PET-MAD-S 1.6 (machine-learned potential) run on SrCu5Te6 [C2/m, monoclinic] finished: cell volume per atom = 25 A^3/atom
rev-vdW-DF2 run on WMo3S6Se2 [Imm2, orthorhombic], at p = 0.5 GPa finished: cell volume per atom = 18 A^3/atom
WC run on CoCuIn [I4mm, tetragonal], at p = 4 GPa finished: cell volume per atom = 14 A^3/atom
HSE06 hybrid DFT run on Sr2Bi2O7 [C2/m, monoclinic] finished: cell volume per atom = 19 A^3/atom
MACE-MPA-0 (machine-learned potential) run on Ba2Al3GaSe8 [Pm, monoclinic] finished: cell volume per atom = 30 A^3/atom
SevenNet-l3i5 (machine-learned potential) run on TmNiGe [P6_3/mmc, hexagonal] finished: cell volume per atom = 18 A^3/atom
GGA-PBEsol run on Cu4Sn2SeSTe4 [Cm, monoclinic] finished: cell volume per atom = 26 A^3/atom
PET-OMAD-S (machine-learned potential) run on ScPt5In2 [I4/mmm, tetragonal], +1.5% equibiaxial strain in (001) finished: cell volume per atom = 17 A^3/atom
GGA-PBEsol run on Au2Al [P6_3/mmc, hexagonal] finished: cell volume per atom = 16 A^3/atom
GGA-PBEsol run on LiCa2CuO4 [P4/mmm] finished: cell volume per atom = 11 A^3/atom
GFN1-xTB (tight binding) run on CoPdNi2Si4 [Pm, monoclinic], +1.5% equibiaxial strain in (001) finished: cell volume per atom = 14 A^3/atom
HSE06 hybrid DFT run on Ca2SiTe4 [P21/m] finished: cell volume per atom = 32 A^3/atom
SevenNet-l3i5 (machine-learned potential) run on Sc5RhZn4 [P4/mmm, tetragonal] finished: cell volume per atom = 18 A^3/atom
r2SCAN meta-GGA run on thoreaulite (Ta2SnO6), -1.5% equibiaxial strain in (010) finished: cell volume per atom = 13 A^3/atom; vs measured: unstrained Ta2SnO6 (Cc): volume 12.85 Å³/atom (diffraction)
GGA-PBEsol run on Mg2Pb3GeSn2S8 [C2/m, monoclinic] finished: cell volume per atom = 22 A^3/atom
PET-OMat-S (machine-learned potential) run on LuMn2Sn2 [I4/mmm, tetragonal] (remark: not the ground state) finished: cell volume per atom = 20 A^3/atom
GGA-PBEsol run on RuIrO4 [Cmmm], +2% uniaxial strain along [010] finished: cell volume per atom = 11 A^3/atom
optPBE-vdW run on Pd7Ge [Fm-3m, cubic], +1.2% equibiaxial strain in (001) finished: cell volume per atom = 15 A^3/atom
r2SCAN+D4 run on TeAs2 [P-3m1] finished: cell volume per atom = 25 A^3/atom
PET-MAD-S 1.6 (machine-learned potential) run on ZrTa5B6 [C2/m, monoclinic], +2% equibiaxial strain in (001) finished: cell volume per atom = 13 A^3/atom
r2SCAN meta-GGA run on In2Sc3GaN6 [Pm] finished: cell volume per atom = 12 A^3/atom
HSE06 hybrid DFT run on KPtH3 [P6_3/mmc, hexagonal] finished: cell volume per atom = 15 A^3/atom
PET-OMat-S (machine-learned potential) run on Hf4MoIr3 [I4/mmm, tetragonal] finished: cell volume per atom = 18 A^3/atom
SG4 run on Li2ZnBr2I2 [P1, triclinic], uniaxially strained by -1% along [010] finished: cell volume per atom = 31 A^3/atom
HSE06 hybrid DFT run on niobium disulfide (NbS2) [P4_2/mnm, tetragonal] finished: cell volume per atom = 20 A^3/atom
r2SCAN meta-GGA run on HfNb3Si2Ge2 [Pm] finished: cell volume per atom = 16 A^3/atom
HSE06 hybrid DFT run on FeCo10Ni [Pmm2, orthorhombic], at p = 20 GPa finished: cell volume per atom = 10 A^3/atom
GGA-PBEsol run on In5Ga2N7 [R3m] finished: cell volume per atom = 14 A^3/atom
TM run on RbKSc2S4 [P-6m2] finished: cell volume per atom = 23 A^3/atom
SG4 run on Ti3Ru2Cu [P4/mmm, tetragonal], uniaxially strained by +1.6% along [001] finished: cell volume per atom = 14 A^3/atom
GGA-PBEsol run on TlMgSbBr6 [P312, trigonal], at p = 2 GPa finished: cell volume per atom = 31 A^3/atom
GGA-PBEsol run on americium dioxide (AmO2) [P4_2/mnm, tetragonal] finished: cell volume per atom = 15 A^3/atom; vs measured: AmO2 (Fm-3m): volume 12.95 Å³/atom (diffraction)